r2SCAN+rVV10 run on MnPtTe3 [P-3m1] finished: volume = 26.8 Å³ per atom
r2SCAN+rVV10 run on Ta2BSe2 [P-3m1] finished: volume = 17.9 Å³ per atom
DFT-PBE run on Ti3TaSn2B4 [P-6m2] finished: volume = 13.1 Å³ per atom
DFT-PBE run on VS [Pnma] finished: volume = 13.6 Å³ per atom [measured: volume 14.11 Å³/atom (diffraction)]
DFT-PBE run on Ho2Nb2Ru7Ge6 [Fmmm], spin polarisation off finished: volume = 16.2 Å³ per atom
r2SCAN+rVV10 run on CsHf2Se6 [Immm] finished: volume = 26.2 Å³ per atom
r2SCANh run on antifluorite K2Te finished: volume = 45.6 Å³ per atom [measured: volume 46.50 Å³/atom (diffraction)]
DFT-r2SCAN run on TiNiAs [P63mc] finished: volume = 13.9 Å³ per atom